First-principles data

With GGA-PBEsol, we obtain for MnP-type ZrTe in Pnma an average volume per atom of 24 Å³/atom. As measured, it has a volume of 24.20 Å³/atom (293 K, diffraction).
With GGA-PBEsol, we obtain for hexagonal La2AuZnSiGe in P-6m2 (1/1 SL) an average volume per atom of 23 Å³/atom.
Calculations on tetragonal Y2FeAg in P4/mmm with PET-OMat-S (machine-learned potential) yield an average volume per atom of 21 Å³/atom.
With PET-OMat-S (machine-learned potential), we obtain for orthorhombic CoPdB2 in Pmc21 (1/1 SL) an average volume per atom of 9 Å³/atom.
Calculations on Hf2TaNbCr8 in P-4m2 (2 + 2 superlattice) with r²SCAN yield an average volume per atom of 14 Å³/atom.
Calculations on tetragonal LaYCd6 in P4/nmm (2/2 SL) with HISS yield an average volume per atom of 24 Å³/atom.
With GGA-PBEsol, we obtain for trigonal SrCaMgH6 in P-3m1 (2/2 SL) an average volume per atom of 11 Å³/atom.
Calculations on tetragonal LaPtGaN in P4/nmm with r²SCAN yield an average volume per atom of 18 Å³/atom.